r2SCAN+rVV10 run on caesium sodium bismuth chloride (space group Fm-3m) finished: wavenumber shift per unit pressure of the highest-lying mode = 14.5 cm-1/GPa, Grueneisen coefficient of the highest-lying vibrational mode = 1.19, minimum mode Grüneisen parameter γ_min (ω ≥ 50 cm-1) = 0.1, B0 = 24 GPa
r²SCAN run on SrMgSi2 (space group Pnma) finished: wavenumber shift per unit pressure of the highest-lying mode = 8.8 cm-1/GPa, Grueneisen coefficient of the highest-lying vibrational mode = 1.14, minimum mode Grüneisen parameter γ_min (ω ≥ 50 cm-1) = 0.7, B0 = 57 GPa
r²SCAN run on thortveitite-type In2Ge2O7 (space group C2/m) finished: wavenumber shift per unit pressure of the highest-lying mode = 5.4 cm-1/GPa, Grueneisen coefficient of the highest-lying vibrational mode = 0.78, minimum mode Grüneisen parameter γ_min (ω ≥ 50 cm-1) = -1.25, B0 = 147 GPa
r²SCAN run on wurtzite zinc monoxide finished: wavenumber shift per unit pressure of the highest-lying mode = 4.8 cm-1/GPa, Grueneisen coefficient of the highest-lying vibrational mode = 1.31, minimum mode Grüneisen parameter γ_min (ω ≥ 50 cm-1) = -1.6, B0 = 150 GPa; vs expt.: bulk modulus = 143 GPa (wurtzite)
r2SCAN+rVV10 run on Ba5Sb3 (space group P6_3/mcm) finished: wavenumber shift per unit pressure of the highest-lying mode = 5.1 cm-1/GPa, Grueneisen coefficient of the highest-lying vibrational mode = 1.10, minimum mode Grüneisen parameter γ_min (ω ≥ 50 cm-1) = -0.3, B0 = 27 GPa
r²SCAN run on CoTiGe (space group P-62m) finished: wavenumber shift per unit pressure of the highest-lying mode = 3.4 cm-1/GPa, Grueneisen coefficient of the highest-lying vibrational mode = 1.82, minimum mode Grüneisen parameter γ_min (ω ≥ 50 cm-1) = 1.0, B0 = 166 GPa
r²SCAN run on beta-molybdenum monoboride (space group Cmcm) finished: wavenumber shift per unit pressure of the highest-lying mode = 3.6 cm-1/GPa, Grueneisen coefficient of the highest-lying vibrational mode = 1.65, minimum mode Grüneisen parameter γ_min (ω ≥ 50 cm-1) = 1.56, B0 = 323 GPa; vs expt.: MoB (I41/amd): bulk modulus = 311 GPa (powder, angle-dispersive X-ray diffraction in a diamond anvil cell)
r²SCAN run on Co6AlGe (space group P4/mmm) finished: wavenumber shift per unit pressure of the highest-lying mode = 3.1 cm-1/GPa, Grueneisen coefficient of the highest-lying vibrational mode = 1.66, minimum mode Grüneisen parameter γ_min (ω ≥ 50 cm-1) = 1.0, B0 = 191 GPa
r²SCAN run on Ti3Ba4O10 (space group Fmm2) finished: wavenumber shift per unit pressure of the highest-lying mode = 4.3 cm-1/GPa, Grueneisen coefficient of the highest-lying vibrational mode = 0.67, minimum mode Grüneisen parameter γ_min (ω ≥ 50 cm-1) = -6.68, B0 = 103 GPa
r²SCAN run on Cu4O3 (space group I41/amd) finished: wavenumber shift per unit pressure of the highest-lying mode = 6.8 cm-1/GPa, Grueneisen coefficient of the highest-lying vibrational mode = 1.36, minimum mode Grüneisen parameter γ_min (ω ≥ 50 cm-1) = -0.6, B0 = 132 GPa
r²SCAN run on Al3YC3 (space group P6_3/mmc) finished: wavenumber shift per unit pressure of the highest-lying mode = 6.9 cm-1/GPa, Grueneisen coefficient of the highest-lying vibrational mode = 1.34, minimum mode Grüneisen parameter γ_min (ω ≥ 50 cm-1) = 0.86, B0 = 167 GPa
r²SCAN run on perovskite bismuth indate (space group Pna2_1) finished: wavenumber shift per unit pressure of the highest-lying mode = 4.6 cm-1/GPa, Grueneisen coefficient of the highest-lying vibrational mode = 0.76, minimum mode Grüneisen parameter γ_min (ω ≥ 50 cm-1) = -1.29, B0 = 98 GPa
r²SCAN run on Zn23Ho6 (space group Fm-3m) finished: wavenumber shift per unit pressure of the highest-lying mode = 4.8 cm-1/GPa, Grueneisen coefficient of the highest-lying vibrational mode = 1.80, minimum mode Grüneisen parameter γ_min (ω ≥ 50 cm-1) = 1.5, B0 = 87 GPa
r²SCAN run on V5S4 (space group I4/m) finished: wavenumber shift per unit pressure of the highest-lying mode = 7.0 cm-1/GPa, Grueneisen coefficient of the highest-lying vibrational mode = 0.97, minimum mode Grüneisen parameter γ_min (ω ≥ 50 cm-1) = 0.88, B0 = 54 GPa
r2SCAN+U+rVV10 run on FeSb2F8 (space group P-1) finished: wavenumber shift per unit pressure of the highest-lying mode = 4.9 cm-1/GPa, Grueneisen coefficient of the highest-lying vibrational mode = 0.28, B0 = 31 GPa
r²SCAN run on Pd7Co (space group I4/mmm) finished: wavenumber shift per unit pressure of the highest-lying mode = 3.0 cm-1/GPa, Grueneisen coefficient of the highest-lying vibrational mode = 2.40, minimum mode Grüneisen parameter γ_min (ω ≥ 50 cm-1) = 2.3, B0 = 178 GPa
r²SCAN run on chalcopyrite SnBeP2 finished: wavenumber shift per unit pressure of the highest-lying mode = 13.2 cm-1/GPa, Grueneisen coefficient of the highest-lying vibrational mode = 1.84, minimum mode Grüneisen parameter γ_min (ω ≥ 50 cm-1) = -0.4, B0 = 79 GPa
r²SCAN run on CuZr2 (space group I4/mmm) finished: wavenumber shift per unit pressure of the highest-lying mode = 3.0 cm-1/GPa, Grueneisen coefficient of the highest-lying vibrational mode = 1.59, minimum mode Grüneisen parameter γ_min (ω ≥ 50 cm-1) = 1.0, B0 = 114 GPa
r²SCAN run on Cu6MgO8 (space group Fm-3m) finished: wavenumber shift per unit pressure of the highest-lying mode = 6.7 cm-1/GPa, Grueneisen coefficient of the highest-lying vibrational mode = 1.62, minimum mode Grüneisen parameter γ_min (ω ≥ 50 cm-1) = -0.9, B0 = 148 GPa
r²SCAN run on Ba3Hf2O7 (space group I4/mmm) finished: wavenumber shift per unit pressure of the highest-lying mode = 7.0 cm-1/GPa, Grueneisen coefficient of the highest-lying vibrational mode = 1.39, minimum mode Grüneisen parameter γ_min (ω ≥ 50 cm-1) = -0.11, B0 = 134 GPa
r²SCAN run on Zr4MgN5 (space group I4/m) finished: wavenumber shift per unit pressure of the highest-lying mode = 3.6 cm-1/GPa, Grueneisen coefficient of the highest-lying vibrational mode = 1.61, minimum mode Grüneisen parameter γ_min (ω ≥ 50 cm-1) = 1.06, B0 = 242 GPa
r²SCAN run on Sr6ScAl(BO3)6 (space group R-3) finished: wavenumber shift per unit pressure of the highest-lying mode = 5.9 cm-1/GPa, Grueneisen coefficient of the highest-lying vibrational mode = 0.43, minimum mode Grüneisen parameter γ_min (ω ≥ 50 cm-1) = -0.07, B0 = 98 GPa
r²SCAN run on CaRh2P2 (space group I4/mmm) finished: wavenumber shift per unit pressure of the highest-lying mode = 10.4 cm-1/GPa, Grueneisen coefficient of the highest-lying vibrational mode = 3.79, minimum mode Grüneisen parameter γ_min (ω ≥ 50 cm-1) = 1.76, B0 = 146 GPa
r²SCAN run on LaBa2SbO6 (space group C2/m) finished: wavenumber shift per unit pressure of the highest-lying mode = 7.2 cm-1/GPa, Grueneisen coefficient of the highest-lying vibrational mode = 1.28, minimum mode Grüneisen parameter γ_min (ω ≥ 50 cm-1) = 0.38, B0 = 128 GPa